First-principles data

formula & symmetry & system & functional & remark & result & lab value \\
\hline
orthorhombic InGaP2 & Cmmm & under an applied pressure of 6 GPa & r²SCAN+D3(BJ) & - & static dielectric constant 10.6 & - \\
orthorhombic calcium peroxide & Cmcm & - & PBEsol & without LO-TO splitting & highest zone-center phonon 899 cm⁻¹ & - \\
tetragonal ditantalum silicide & I4/mcm & +2.4% axial strain in the [100] direction & LDA & - & density of states within about 0.2 eV of the Fermi level 0.567 states/eV per atom; energy relative to the unstrained cell 6.453 meV/atom; uniaxial stress, positive in tension 5.716 GPa & - \\
trigonal SrNbSbO6 & P312 & - & r²SCAN & - & density 5.047 g/cm³; mean distance to the nearest neighbour 2.054 Å; lattice constant a 5.335 Å; lattice constant c 5.316 Å; mean distance from Sb to its 6 nearest neighbours 1.989 Å; mean distance from Nb to its 6 nearest neighbours 1.998 Å & - \\
rhombohedral dimolybdenum nitride & R-3m & - & MACE-MPA-0 (machine-learned potential) & - & volume 11.9 Å³ per atom & Mo2N (I41/amd): volume 11.76 Å³/atom (diffraction) \\
monoclinic Hg3Zn3Se3STe2 & Cm & - & Stillinger-Weber (force field) & - & shear modulus (Hill average) 23.62 GPa; Young's modulus (Hill average) 62.81 GPa; highest zone-centre vibration of the computed cell 408.3 cm⁻¹; energy of mixing from Hg3Zn3Se4Te2 and Hg3Zn3S4Te2 in the Cm structure -2.712 meV/atom; Poisson's ratio (Hill average) 0.330; longitudinal speed of sound in a polycrystal 3.682 km/s & - \\
rhombohedral CsScSeTe & R3m & - & PET-OMat-S (machine-learned potential) & - & bulk modulus 33 GPa & - \\
LuH2Br & R-3m & - & r²SCAN+D3(BJ) & - & electron effective mass 0.61 electron masses & - \\
trigonal BeZnTe2 & P3m1 & ε_biax = -0.75% in the (0001) plane & M05 & - & calculated band gap 3.29 eV & - \\
orthorhombic Ba2Bi3 & Immm & ε_biax = +1% in the (001) plane & HSE06 & - & density of states within about 0.2 eV of the Fermi level 0.367 states/eV per atom; energy relative to the unstrained cell 2.134 meV/atom; mean in-plane stress, positive in tension 0.836 GPa & - \\
rhombohedral Zn4SSe2Te & R3m & - & SevenNet-l3i5 (machine-learned potential) & doubtful: this method may have relaxed the cell to another structure than the given one & volume 22.5 Å³ per atom & - \\
rhombohedral La2AsTe & R-3m & - & PET-OMat-S (machine-learned potential) & - & elastic constant C44 46.23 GPa; Poisson's ratio (Hill average) 0.278; longitudinal speed of sound in a polycrystal 3.984 km/s; transverse speed of sound in a polycrystal 2.210 km/s; elastic Debye temperature 231.3 K & - \\
trigonal SrMg2H6 & P-31m & ε_biax = -0.75% in the (11-20) plane & r²SCAN & - & energy relative to the unstrained cell 0.314 meV/atom; mean in-plane stress, positive in tension -0.520 GPa & - \\
K2PdO2 & Cmc21 & - & r²SCAN & - & density 4.358 g/cm³; mean distance to the nearest neighbour 2.284 Å; lattice constant a 3.134 Å; lattice constant b 11.04 Å; lattice constant c 9.542 Å; mean distance from the O site to its 2 nearest neighbours 2.060 Å & K2PdO2 (Immm): density 4.44 g/cm³ (X-ray density, X-ray diffraction) \\
tetragonal Ba3PdO4 & I4/mmm & - & GAM & - & volume 19.3 Å³ per atom & - \\
rhombohedral Nb2V3Fe & R-3m & ε_biax = +1.5% in the (0001) plane & SevenNet-l3i5 (machine-learned potential) & without LO-TO splitting & highest zone-center phonon 356 cm⁻¹ & - \\
tetragonal LiSrSb & P4/nmm & - & LDA & doubtful & electron effective mass 0.17 electron masses & - \\
cubic YHfInGa & F-43m & - & r²SCAN+D3(BJ) & - & calculated band gap 0.00 eV & - \\
monoclinic TaMo3 & P2/m & - & SCAN & - & density of states within about 0.2 eV of the Fermi level 0.426 states/eV per atom; mean Fermi velocity 7.539 10⁵ m/s & - \\
cubic Ti2MoAu & Fm-3m & - & LDA & - & lowest optical phonon at the zone centre (negative if imaginary) 163.9 cm⁻¹ & - \\
trigonal Ta3Mo3Al2C4 & P3m1 & - & PBEsol & without LO-TO splitting & highest zone-center phonon 660 cm⁻¹ & - \\
tetragonal LaScPt2Zn & I-4m2 & ε_biax = +3% in the (001) plane & rMS-RPBEl & - & calculated band gap 0.00 eV & - \\
trigonal LiYSTe & P3m1 & - & LDA (VWN) & - & electron effective mass 0.84 electron masses & - \\
GeSi2 & P-3m1 & -1.5% biaxial strain in the (0001) plane & Tersoff (force field) & - & volume 20.4 Å³ per atom & - \\
BaTiAs2S8 & P-3 & - & HSE06 & - & density 3.492 g/cm³; mean distance to the nearest neighbour 2.299 Å; lattice constant a 6.070 Å; lattice constant c 8.814 Å; mean distance from As to its 4 nearest neighbours 2.180 Å & - \\
tetragonal SrCuO2 & - & under uniaxial strain of +2.25% in the [100] direction, other dimensions fixed & PBEsol & - & lowest optical phonon at the zone centre (negative if imaginary) 142.0 cm⁻¹ & - \\
tetragonal Ni4GeSi & P4/mmm & - & PBEsol+DMFT & - & largest lasting moment of a d shell in the paramagnet 0.027 μB; largest instantaneous moment of a d shell 0.983 μB; mass enhancement of the quasiparticles 1.211 & - \\
cubic PdAu7 & Fm-3m & - & TPSS & - & volume 17.1 Å³ per atom & - \\
orthorhombic GaAlBSb3 & C222_1 & - & optB88-vdW & - & calculated smallest direct gap 0.531 eV & - \\
BaMg3La2 & P4/mmm & - & PET-OMat-S (machine-learned potential) & - & volume 34.3 Å³ per atom & - \\
rhombohedral MgGa2SnO6 & R3 & - & MACE-MPA-0 (machine-learned potential) & - & volume 10.8 Å³ per atom & - \\
cubic lithium arsenide & Pm-3n & using the Li3P cell parameters & vdW-DF3-opt1 & - & calculated smallest direct gap 0.966 eV & - \\